We ran HSE06 on the (100) C2 Ge5 Sn3 surface in Imm2, orthorhombic (7.7 Å film) (remark: doubtful) and found that its workfunction is 4.49 eV.
When a neutral Y vacancy in Y4Bi3 in I-43d (28-atom cell) is calculated with r2SCAN+SOC, the mean density of states in a window of roughly ±0.4 eV centred on EF is 0.850 states/eV per atom.
When a substitutional hafnium impurity at the titanium site in Ga1 Ir4 Ti1 Zn2 in P4/mmm, tetragonal (1 in 4) is calculated with MACE-MPA-0 (machine-learned potential), the substitution energy E_sub is -0.14 eV.
We ran r2SCAN+rVV10 on Mn2CoS2O4 in Cm and found that its mean density of states in a window of roughly ±0.4 eV centred on EF is 0.298 states/eV per atom, its near-EF spin polarization is -29.55 % and its maximum site-projected spin moment is 2.738 μ_B.
When Co4 Ge1 Ni4 Si3 in Pm, monoclinic is calculated with r2SCAN, the mean separation ⟨d⟩ between nickel and its 13 closest neighbors is 2.527 Å.
We ran MACE-MPA-0+D3(BJ) (machine-learned potential) on the (100) Al3 Ga1 In1 P5 surface in Imm2, orthorhombic (7.8 Å film) and found that its γ_surf is 0.98 J m⁻².
When a neutral copper interstitial in Ba1 Cu2 Si1 in Pmmn, orthorhombic (32-atom cell) is calculated with LDA, the mean density of states in a window of roughly ±0.4 eV centred on EF is 0.440 states/eV per atom.
In the lab, Ti2Pd (I4/mmm) shows a volume of 16.00 Å³/atom (diffraction). We ran MACE-MPA-0 (machine-learned potential) on MoSi2-type Ti2Pd in I4/mmm, tetragonal and found that its volume is 16.0 A^3/atom.